Calculated properties

r²SCAN predicts that a (10-10) film of Sc3Ir2In3 (about 13 Å thick (on the ordered crystal's own axes), with Mg for the outermost Sc) has a density of states within about 0.2 eV of the Fermi energy of 0.600 states/eV per atom.
Experiment gives undoped CuGaO2 (R-3m) a band gap of 2.55 eV (powder, optical absorption). HSE06 gives Cr substituting for Cu in delafossite CuGaO2 [R-3m] (25% Cr) a calculated widest gap in the density of states around EF of 0.589 eV, a calculated E_LUMO − E_HOMO of 0.589 eV, a total spin moment ms of the cell of 5 Bohr magnetons and a maximum local spin moment of 4.020 Bohr magnetons.
PBEsol predicts that a neutral C vacancy in TiCrAlC [P-6m2] (32-atom cell) has a density of states within about 0.4 eV of the Fermi energy of 0.735 states/eV per atom, a near-EF spin polarization of -2.09 %, a total spin moment ms of the cell of 2.151 Bohr magnetons and a maximum local spin moment of 0.580 Bohr magnetons.
r²SCAN gives the neutral Mn vacancy in MnFe2Al [F-43m] (periodic cell with 32 atoms) a density of states within about 0.4 eV of the Fermi energy of 0.941 states/eV per atom, a near-EF spin polarization of -2.78 % and a maximum local spin moment of 3.330 Bohr magnetons.
r²SCAN gives the neutral Ta vacancy (15-fold site) in Ta4V3 [P6/mmm] (periodic cell with 28 atoms) a density of states within about 0.4 eV of the Fermi energy of 1.046 states/eV per atom.
r2SCAN+rVV10 predicts that Fe substituting for P in Mg2PN3 [Cmc21] (1 in 6) has a total spin moment ms of the cell of 3 Bohr magnetons and a maximum local spin moment of 2.252 Bohr magnetons.
r²SCAN predicts that a (110)-oriented surface of CrTi2Te4 [C2/m] (film 10.8 angstroms in thickness) (remark: doubtful) has a vacuum work function of 4.80 eV.
HSE06 gives P substituting for S (site 3 of 3) in a sheet of Pt2S3Se (1 in 18) a calculated widest gap in the density of states around EF of 1.600 eV and a calculated E_LUMO − E_HOMO of 0.000 eV.
PBEsol predicts that InAlGa3BP6 [Cm] has a mh* (harmonic average over directions) of 0.241 m₀ and an energy relative to the composition-weighted average of InGa4BP6 and InAl4BP6 in their Cm forms of -0.707 meV/atom.
HSE06 predicts that a neutral C interstitial in ScCu5Ga7 [C2] (26-atom cell) has a density of states within about 0.4 eV of the Fermi energy of 0.215 states/eV per atom.
PBEsol gives neutral antisite Pt on the Ni sublattice (next to 4 Co, 4 Ni and 4 Pt) in FeCo2PtNi4 [P4mm] (periodic cell with 32 atoms) a density of states within about 0.4 eV of the Fermi energy of 1.090 states/eV per atom, a near-EF spin polarization of -45.10 %, a total spin moment ms of the cell of 34.91 Bohr magnetons and a maximum local spin moment of 2.732 Bohr magnetons.
HSE12s gives a (100)-oriented surface of FePt4 [I4/m] (film 12.2 angstroms in thickness) a density of states within about 0.2 eV of the Fermi energy of 0.516 states/eV per atom, a near-EF spin polarization of -43.21 % and a maximum local spin moment of 3.960 Bohr magnetons.
r²SCAN predicts that Li3AlGa2O6 [C2/m] has a length of lattice vector a of 4.980 Å, a cell length b of 8.628 Å and a c-axis lattice parameter of 5.052 Å.
GAM predicts that Te at the Sb position (site 2 of 2) in SbS2 [C2/m] (on 1 of 12 sublattice sites) (remark: doubtful: it includes the strain energy of another functional's geometry) has a substitution energy E_sub of 1.85 eV.
MACE-MPA-0 (machine-learned potential) predicts that a two-dimensional (2D) nanosheet of AlB7N4P4 [Cm] (thickness 1 layer) (remark: doubtful: it includes the strain energy of another functional's geometry) has a formation enthalpy of -0.31 eV per atom.
r2SCAN+SOC predicts that a neutral Cu-on-Ru antisite in RuCu3Zn4 [P4/mmm] (32-atom cell, from the pure elements) (remark: doubtful: it includes the strain energy of another functional's geometry) has an E_form of 0.13 eV.
SevenNet-0 (machine-learned potential) predicts that In substituting for Si (site 3 of 3) in Y2Ir3Si5 [C2/c] (1 in 20) has a substitution energy E_sub of 1.64 eV.
LDA predicts that Zr6CuGa2 [P31m] has a density of states within about 0.4 eV of the Fermi energy of 1.159 states/eV per atom.
PBEsol gives the (110) surface of La3NPBi [P21/m] (7.7 Å film) a specific surface energy of 0.79 J/m^2.
r²SCAN gives YLu3Ni16Cd4 [P-43m] a cell volume per atom of 13.8 A^3/atom.
PET-OMAD-S (machine-learned potential) gives HfZrGe2 [Pmc21] a formation enthalpy of -0.82 eV per atom.
LDA gives Zr2Sn2S7Se [Pm] (remark: doubtful: it includes the strain energy of another functional's geometry) a formation enthalpy of -0.98 eV per atom.
HSE06 gives W at the Ni position in Ba3NiO4 [R-3c] (on 1 of 4 sublattice sites) a calculated E_LUMO − E_HOMO of 0.738 eV, a total spin moment ms of the cell of 6 Bohr magnetons and a maximum local spin moment of 1.480 Bohr magnetons.
PET-MAD-S 1.6 (machine-learned potential) predicts that the (010) surface of Cu2SiS2Se [Imm2] (11.0 Å film) has a specific surface energy of 0.35 J/m^2.